When a freestanding sheet of HfZrBi2Br2 (+1% biaxial strain in its plane) is calculated with GGA-PBE, the calculated band gap Eg is 0.00 eV.
When In5GaP6 (Pm) is calculated with revPBE, the calculated band gap Eg is 0.51 eV.
We ran HSE06@PBE on TlGa2AlP4 (No. 8) (at 1.5 GPa) and found that its calculated band gap Eg is 1.84 eV.
We ran PBE0 on barium titanate (No. 221) (on the lattice of SrTiO3) and found that its calculated band gap Eg is 4.03 eV. Experimentally, unstrained BaTiO3 (Pm-3m) has a band gap of 3.41 eV (thermal gap from high-temperature equilibrium conductivity (above 600 C), conductivity minimum vs PO2).
When PbGe (I-4m2) is calculated with rSCAN, the calculated band gap Eg is 0.00 eV.
We ran HSE on RbPbI2Br (Pmmm) (at 2 GPa) and found that its calculated band gap Eg is 2.06 eV.
When Ga3N2As (No. 156) is calculated with GGA-PBEsol, the calculated band gap Eg is 0.00 eV.
When ordered Ga0.25Al0.75N (No. 8) is calculated with DFT-LDA, the calculated band gap Eg is 3.60 eV. As measured, Ga0.25Al0.75N (alloy, wurtzite, P63mc) has a band gap of 5.25 eV (film, 300 K, deep-UV photoluminescence).
When Ca2GaTaO6 (No. 87) is calculated with LAK, the calculated band gap Eg is 5.12 eV.
We ran HSE03 on rutile manganese(II) fluoride (+1.2% biaxial strain in the (001) plane) (remark: not the ground state) and found that its calculated band gap Eg is 3.49 eV. Experimentally, unstrained MnF2 (rutile, P42/mnm) has a band gap of 9.0 eV.
We ran r²SCAN on WHfS2Se2 (No. 187) and found that its calculated band gap Eg is 0.00 eV.
When ordered W0.5Mo0.5Se2 (No. 187) (+2.25% biaxial strain in the (0001) plane) is calculated with B3PW91, the calculated band gap Eg is 1.59 eV. Experiment gives W0.5Mo0.5Se2 (monolayer, P63/mmc) an optical gap of 1.57 eV (monolayer, 300 K, photoluminescence).